NH4At(110) slab (P-43m, #215), 6.2 Å thick by HSE06 => computed direct gap Eg,dir 3.336 eV
Zr5Ge4 (P6_3/mcm, #193), point defect Hf_Zr (7-fold site), substituted fraction x = 1/20 by HSE06 => electronic density of states near the Fermi level (within about 0.4 eV) 0.390 states/eV per atom
alpha-WP2(010) slab, 7.9 Å thick by SOGGA (remark: doubtful: it includes the strain energy of another functional's geometry) => surface energy 2.22 J m-2
Ba2Pt2Al (R-3m, #166) by r²SCAN (remark: doubtful: it includes the strain energy of another functional's geometry) => formation energy from the elements -0.81 eV atom⁻¹
K2VCl3F (Immm, #71), point defect Br_Cl (next to 1 V), substituted fraction x = 1/15 by r²SCAN+D3(BJ)-ATM (remark: not the ground state) => M_tot per cell 15 μB, max. atomic spin moment ms 2.387 μB
Co4Pt3(101) slab (I4/mmm, #139), 7.9 Å thick by GGA-PBEsol => net spin moment 1.18 μB per atom
LaZnPO(101) slab (P4/nmm, #129), 3.6 Å thick by r²SCAN => surface energy 0.75 J m-2
Ca2Zn4Ga3Al (C222), Pb substituting for Ga (5-fold site), 1 in 9 by GGA-PBEsol => electronic density of states near the Fermi level (within about 0.4 eV) 0.318 states/eV per atom
Fe5Co (P-3m1), (11-20) surface, 5.9 Å film by HSE12s (remark: doubtful: it includes the strain energy of another functional's geometry) => surface energy 1.86 J m-2
RhAu3Cu4(100) slab (C2/m, #12), 4.0 Å thick by PET-MAD-S 1.6 (machine-learned potential) => surface energy 1.55 J m-2
Zr5AgIn4 (P4/mmm, #123), point defect Hg_In (site 1 of 2), substituted fraction x = 1/16 by r²SCAN+SOC (remark: doubtful: it includes the strain energy of another functional's geometry) => substitutional energy 0.18 eV
MnPt12In3 (P4/mmm, #123), point defect Al_In (site 1 of 2), substituted fraction x = 1/6 by GGA-PBEsol => substitutional energy -1.23 eV
SrCu2Sn (R-3m) by GGA-PBEsol => B0 56 GPa
Ni3Bi2Te2 (C2/m), (110) surface, 11.3 Å film by r²SCAN => surface energy 0.53 J m-2
Pt2AuGa2(100) slab (P4/mbm, #127), 7.4 Å thick by r²SCAN => surface energy 1.24 J m-2
PdNi4Cu3 (P2/c), In substituting for Pd, 1 in 4 by r²SCAN (remark: doubtful: the average over energy may be far from the value at the Fermi level itself, and can even change the other way) => spin polarization P close to the Fermi level -58.87 %
MnAl5 (P-62m), neutral Mn vacancy, 36-atom cell by BEEF-vdW (remark: doubtful: the moment doesn't fit the electron count, so bands are partly filled on this k-mesh) => M_tot per cell 1.266 μB, max. atomic spin moment ms 1.214 μB
CuP2(001) slab (P2_1/c, #14), 6.9 Å thick by MACE-MPA-0 (machine-learned potential) => surface energy 0.87 J m-2
Ir8Rh, (100)-oriented film, ~8 Å slab cut parallel to the {110} planes of the cubic parent structure by r²SCAN => work function φ 4.91 eV
Mn4GaAl5 (C2/m) by MACE-MPA-0 (machine-learned potential) => formation energy from the elements -0.21 eV atom⁻¹
SrInBi2 (P4/mmm, #123), neutral point defect v_Bi, calculated in a cell of 32 atoms by r²SCAN => mean outward NN displacement Δr around the defect -0.020 Å, largest displacement of a host atom 0.127 Å
ScZr3Co8 (R3m, #160), point defect Lu_Sc, substituted fraction x = 1/4 by MS-PBEl (remark: doubtful: it includes the strain energy of another functional's geometry) => substitutional energy 0.36 eV
Ca2MnBr6, neutral point defect Mn_Ca in a sheet, 27-atom host supercell, chemical potentials taken from the elemental phases by LDA (remark: doubtful: it includes the strain energy of another functional's geometry) => formation energy E_f 4.29 eV
MoSi2-type Cr2Al, point defect Zr_Al, substituted fraction x = 1/9 by r²SCAN => cell parameter a 2.943 Å, lattice parameter c 8.771 Å, mean distance between the dopant and its 14 nearest neighbours 2.780 Å, relative change in mean atomic volume 2.507 %
YZnNiGe2(100) slab (I-4m2, #119), 4.0 Å thick by r²SCAN+rVV10 => surface energy 1.50 J m-2
α-cristobalite SiO2 (P41212), Nb substituting for Si, 25% Nb by HSE06 => M_tot per cell 1 μB
NbRh2Pt (P4/mmm, #123), neutral point defect Rh_Nb, calculated in a cell of 32 atoms by HSE12 => electronic density of states near the Fermi level (within about 0.4 eV) 0.505 states/eV per atom
MnFeAl2 (Fm-3m, #225) by LDA => net spin moment 0.64 μB per atom; vs experimental value: MnFeAl2 (alloy, Pm-3m): saturation moment per atom = 0.44 μB (2 K, SQUID)
HfTa2Si2 (P4/mbm, #127), neutral point defect v_Ta, 30-atom host supercell, chemical potentials taken from the elemental phases by SevenNet-0 (machine-learned potential) => formation energy E_f 2.21 eV
In5AlAs3PSb2 (Pm) by SG4 => volume per atom 28.8 A^3/atom
Sc6GeTe5 (C2/m) by r²SCAN+SOC (remark: doubtful: it includes the strain energy of another functional's geometry) => formation energy from the elements -1.30 eV atom⁻¹
Sc4AsSbBi2 (P2/m), S substituting for Sb, 1 in 4 by r²SCAN => substitutional energy -1.80 eV